Simulation summary

Within PBE+U, monoclinic Zn2Mn3O8 (C2/m, monoclinic) is found to have a highest spin magnetic moment among all atomic sites of 3.170 Bohr magnetons.

monoclinic ScAlO3 (C2/m, monoclinic) ((001) biaxial strain, ε = -2.25%) was studied in DFT (PBE) (remark: doubtful), where its conduction-band effective mass equals 1.37 m_e.

hexagonal Zr4AlIn (P-6m2, hexagonal) was studied in PET-OMAD-S (machine-learned potential), where its Voigt–Reuss–Hill shear modulus equals 45.93 GPa, its Hill Young's modulus EH equals 119.4 GPa, its C11 equals 166.5 GPa, its C12 equals 92.91 GPa, its C13 equals 47.02 GPa and its C33 equals 190.6 GPa.

monoclinic HfRu2IrO8 (C2/m, monoclinic) (+1.2% [100] uniaxial strain) was studied in MACE-MPA-0 (machine-learned potential), where its volume equals 11.5 Å³ per atom.

Within PET-OMat-S (machine-learned potential), Sn4GeSTe4 (R3m) (+1% biaxial strain in the (11-20) plane) is found to have a volume of 31.1 Å³ per atom.

orthorhombic FeCoPtNi (Pmmm, orthorhombic) was studied in EAM (force field), where its lowest optical phonon frequency at Γ (imaginary shown as negative) equals 146.8 cm⁻¹.

Within DFT (PBE), hexagonal LaNi2Si3 (P6/mmm, hexagonal) ((0001) biaxial strain, ε = +1.6%) is found to have a theoretical band-gap energy of 0.00 eV.

trigonal TiTaN2 (P-3m1, trigonal) (at a pressure of 15 GPa) was studied in PET-MAD-S 1.6 (machine-learned potential), where its volume equals 9.8 Å³ per atom.

monoclinic CaBAs (C2/m, monoclinic) was studied in DFT-LDA, where its theoretical band-gap energy equals 0.00 eV.

Within DFT (PBEsol), monoclinic In8P3As2Sb3 (Pm, monoclinic) ((100) biaxial strain, ε = -3%) is found to have a strain energy per atom of 18.91 meV/atom and a mean in-plane stress (negative in compression) of -3.539 GPa.

Within DFT (PBEsol), Tl3ClBr2 (P-6m2) (remark: without LO-TO splitting) is found to have a maximum zone-center phonon frequency (no LO-TO splitting) of 143 cm⁻¹.

Within r2SCAN meta-GGA, monoclinic Sn5Ge3 (Cm, monoclinic) (Cm ordering, 38% unlike pairs) is found to have a theoretical band-gap energy of 0.00 eV.

Cd2STe (P-4m2) (+1% biaxial strain in the (110) plane) was studied in Stillinger-Weber (force field), where its strain energy per atom equals 1.522 meV/atom and its mean in-plane stress (negative in compression) equals 0.826 GPa.

Within LAK, Ru2P3 (P63/mmc) (remark: doubtful: it includes the strain energy of another functional's geometry) is found to have a ΔEf of -0.04 eV atom⁻¹.

MgO (Fm-3m) (at 1.5 GPa) was studied in r2SCAN meta-GGA, where its theoretical band-gap energy equals 5.81 eV. When MgO (rock-salt, Fm-3m) at ambient pressure is measured, the band gap is 7.8 eV (approximate).

TiSiO4 (Cmmm) (-1.6% biaxial strain in the (010) plane) was studied in DFT (PBE), where its strain energy per atom equals 11.88 meV/atom and its mean in-plane stress (negative in compression) equals -12.63 GPa.

Within AM05, NbMoCN (P3m1) (+2.4% biaxial strain in the (0001) plane) is found to have a density of states within about 0.2 eV of the Fermi energy of 0.378 states/eV per atom, a strain energy per atom of 23.53 meV/atom and a mean in-plane stress (negative in compression) of 14.36 GPa.

tetragonal Zr8N5 (P-4m2, tetragonal) was studied in r2SCAN meta-GGA, where its ΔEf equals -1.57 eV atom⁻¹.

Within MACE-MPA-0+D3(BJ) (machine-learned potential), wurtzite AlN (P63mc, hexagonal) (+0.75% [11-20] uniaxial strain) is found to have a volume of 10.5 Å³ per atom. Measurements on unstrained AlN (P63mc) find a volume of 10.43 Å³/atom (diffraction).

Within vdW-DF2, tetragonal MnFePt3Ni3 (P-4m2, tetragonal) is found to have a ΔEf of -0.24 eV atom⁻¹.

orthorhombic SnGeO4 (Pmn21, orthorhombic) (+4.5% [100] uniaxial strain) was studied in MACE-MPA-0+D3(BJ) (machine-learned potential), where its volume equals 11.1 Å³ per atom.

Within DFT (PBE), trigonal Pb3SSe2 (P-3m1, trigonal) is found to have a Voigt–Reuss–Hill shear modulus of 29.31 GPa, a Hill Young's modulus EH of 73.26 GPa, a C11 of 85.72 GPa, a C12 of 24.90 GPa and a C13 of 35.89 GPa.

rhombohedral Ga5Al2P2As5 (R3m, rhombohedral) was studied in r2SCAN meta-GGA (remark: doubtful: it includes the strain energy of another functional's geometry), where its ΔEf equals -0.52 eV atom⁻¹.

Fe2Co2PtNi (Amm2) (+2.4% biaxial strain in the (010) plane) was studied in DFT (PBEsol) (remark: doubtful), where its strain energy per atom equals 10.28 meV/atom.

Within DFT (PBEsol), rhombohedral CdZnSe2 (R3m, rhombohedral) ((0001) biaxial strain, ε = +3%) is found to have a lattice parameter a of 4.256 Å, a lattice parameter c of 19.99 Å, a crystal density of 5.334 g cm⁻³, an average nearest-neighbor distance ⟨dNN⟩ of 2.512 Å, a shortest Zn–neighbor distance in the first coordination shell of 2.438 Å and a longest Zn–neighbour distance in the first coordination sphere of 2.546 Å.

Within PBE+D3(BJ), trigonal NbWS3Te (P3m1, trigonal) ((0001) biaxial strain, ε = -1.5%) is found to have a density of states within about 0.2 eV of the Fermi energy of 0.462 states/eV per atom, a strain energy per atom of 4.007 meV/atom and a mean in-plane stress (negative in compression) of -2.880 GPa.

Within GW (G0W0@PBE), HfSnO4 (Cmmm) (+2% uniaxial strain along [010]) is found to have a theoretical band-gap energy of 3.89 eV.

hexagonal MoHf2C3 (P63mc, hexagonal) was studied in DFT (PBEsol), where its ΔEf equals -0.07 eV atom⁻¹.

Within r2SCAN+rVV10, hexagonal GaB3N2P2 (P-6m2, hexagonal) (remark: doubtful: the gap is so narrow that the bands may be inverted) is found to have a hole eff. mass (directional harmonic avg.) of 0.200 m_e.

Within PBE+D3(BJ), SnZnO2 (P4mm) is found to have a theoretical band-gap energy of 1.46 eV.

rhombohedral AuAlSe2 (R3m, rhombohedral) was studied in PET-OMat-S (machine-learned potential), where its Voigt–Reuss–Hill shear modulus equals 7.73 GPa, its Hill Young's modulus EH equals 21.01 GPa, its C11 equals 92.93 GPa, its C12 equals 76.94 GPa, its C13 equals 3.61 GPa and its C33 equals 9.58 GPa.

HFeO2 (Pmn21) (+2.25% shear strain between [100] and [001]) was studied in DFT-LDA, where its net magnetization equals 0.25 μB/atom.